Simulation summary

Task: estimate the PET-OMAD-S (machine-learned potential) result for a sheet of GeS.
Answer: softest optical mode frequency at q = 0 (negative if unstable) 86.37 cm⁻¹

Task: estimate the PBE+D3 result for NaK2Cl3 in P-3m1 (ordering with P3m1 symmetry, 17% of pairs unlike) (remark: doubtful: it includes the strain energy of another functional's geometry).
Answer: total energy minus that of the P-3m1 configuration in which 33% of pairs are unlike -0.335 meV atom⁻¹

Task: estimate the PET-OMat-S (machine-learned potential) result for Hg3Zn in Pm-3m.
Answer: ΔHf 0.11 eV/atom

Q: What does DFT (PBEsol) give for α-cristobalite SiO2 in P41212?
A: The static dielectric constant κ is 4.0.
When SiO2 (P41212) is measured, the static permittivity is 3.81 (cristobalite, ceramic, microwave frequency).

Q: What does MACE-MPA-0 (machine-learned potential) give for Li2SeO4 in Cmcm?
A: The volume per atom is 11.5 A^3/atom.
When Li2SeO4 (R-3) is measured, the volume is 12.41 Å³/atom (diffraction).

Q: What does DFT (PBE) give for TiPbO3 in Amm2?
A: The theoretical density is 7.705 g/cm³, the mean distance to the closest neighbouring atom is 1.982 Å, the lattice parameter along the a axis is 3.912 Å, the unit-cell edge length b is 5.697 Å, the length of lattice vector c is 5.862 Å and the shortest interatomic distance involving Pb is 2.414 Å.
In experiments on TiPbO3 (tetragonal, P4mm), the density is 7.95 g/cm³ (single crystal, 293 K).

Task: estimate the DFT (r2SCAN) result for Ti2CSn MAX phase in P63/mmc (under +2.25% shear between [0001] and [1-100]).
Answer: calculated band gap 0.00 eV

Q: What does DFT (PBEsol) give for HgNa4P2 in R-3m (remark: doubtful)?
A: The static dielectric constant κ is 9.8.

Q: What does DFT (PBEsol) give for TbLuTe2 in R-3m?
A: The ΔHf is -1.33 eV/atom.

Q: What does PBE+D3+SOC give for a 2D sheet of Bi2Se3 (remark: doubtful: it includes the strain energy of another functional's geometry)?
A: The ΔHf is -0.27 eV/atom.

Task: estimate the DFT (PBEsol) result for LaMg2Te3F in P-6m2 (biaxially strained by +2.4% in the (0001) plane) (remark: doubtful).
Answer: mean clamped-ion dielectric constant 8.639

Q: What does DFT (LDA) give for MnWSn in P63/mmc?
A: The net spin moment is 0.71 μB/atom.

Q: What does DFT (PBEsol) give for ordered Cd0.2Zn0.8O in Cm (biaxially strained by -0.8% in the (001) plane) (remark: doubtful: the gap is so narrow that the bands may be inverted)?
A: The harmonic mean of the directional hole effective masses is 0.177 m0.

Task: estimate the SevenNet-l3i5+D3(BJ) (machine-learned potential) result for Ga4TeSe2S in P3m1.
Answer: bulk elastic modulus 29 GPa

Q: What does rev-vdW-DF2 give for TaN in P63/mmc?
A: The softest optical mode frequency at q = 0 (negative if unstable) is 120.4 cm⁻¹.

Q: What does DFT (PBEsol) give for WCaBa2O6 in I4/m (biaxially strained by -1.2% in the (110) plane)?
A: The volume per atom is 14.4 A^3/atom.
Measurements on unstrained WCaBa2O6 (I4/m) find a volume of 14.76 Å³/atom (diffraction).

Q: What does MACE-MPA-0 (machine-learned potential) give for fluorite-type In2Pt?
A: The ΔHf is -0.50 eV/atom.

Task: estimate the DFT (PBEsol) result for Ta2O5 in Cmmm.
Answer: distance from O to its farthest first-shell neighbor 2.195 Å

Q: What does PBE+U give for Mn2CO4 in Fddd?
A: The lattice parameter along the a axis is 5.462 Å, the unit-cell edge length b is 9.113 Å and the length of lattice vector c is 11.39 Å.

Task: estimate the SevenNet-0 (machine-learned potential) result for CoNi3Si8 in Pm-3m (-0.8% biaxial strain in the (110) plane).
Answer: volume per atom 13.2 A^3/atom

Task: estimate the DFT (PBE) result for TiSiO4 in Pnc2 (biaxially strained by -2% in the (001) plane).
Answer: conduction-band effective mass 2.04 m0

Q: What does DFT (LDA) give for VN in P63/mmc (biaxially strained by -1% in the (0001) plane)?
A: The volume per atom is 8.1 A^3/atom.
Experiment gives unstrained VN (Fm-3m) a volume of 8.77 Å³/atom (diffraction).

Q: What does DFT (PBE) give for TiSi2O6 in C2 (+0.5% biaxial strain in the (100) plane) (remark: doubtful)?
A: The harmonic mean of the directional hole effective masses is 2.992 m0.

Task: estimate the B3LYP result for tetragonal perovskite NbKO3.
Answer: calculated min. direct gap 4.117 eV

Task: estimate the DFT (r2SCAN) result for HfLi5NAs2 in P4/mmm.
Answer: stiffness matrix element C33 226.5 GPa, stiffness matrix element C44 41.71 GPa, Poisson's ratio (Voigt–Reuss–Hill average) 0.201, longitudinal wave velocity of the polycrystalline aggregate 5.403 km/s, aggregate shear-wave velocity VS 3.304 km/s and Debye characteristic temperature from elastic data 441.2 K

Q: What does DFT (LDA) give for Zn3Pb3TeS2Se3 in P31m (at the lattice parameters of Hg3Zn3TeS2Se3)?
A: The calculated band gap is 0.52 eV.

Q: What does DFT (r2SCAN) give for ordered In0.5Ga0.5O in P-6m2 (remark: doubtful: it includes the strain energy of another functional's geometry)?
A: The ΔHf is -1.39 eV/atom.

Q: What does DFT (PBE) give for a 2D sheet of PbSnTe2 (remark: doubtful)?
A: The electron affinity χ is 3.38 eV.

Task: estimate the rev-vdW-DF2 result for VCrTe4 in P2/m (under +1.8% shear between [010] and [001]).
Answer: calculated band gap 0.00 eV

Task: estimate the DFT (PBE) result for ScPb2SbO6 in P4/mmm (+2.4% biaxial strain in the (100) plane).
Answer: harmonic mean of the directional hole effective masses 0.632 m0, E_strain 12.34 meV atom⁻¹ and mean biaxial stress (tension positive) 5.765 GPa

Task: estimate the SevenNet-0 (machine-learned potential) result for CoNi3Pt8 in Pm-3m.
Answer: bulk elastic modulus 211 GPa

Task: estimate the DFT (LDA) result for zinc blende MgS.
Answer: Poisson's ratio (Voigt–Reuss–Hill average) 0.363, longitudinal wave velocity of the polycrystalline aggregate 6.393 km/s, aggregate shear-wave velocity VS 2.964 km/s and Debye characteristic temperature from elastic data 355.0 K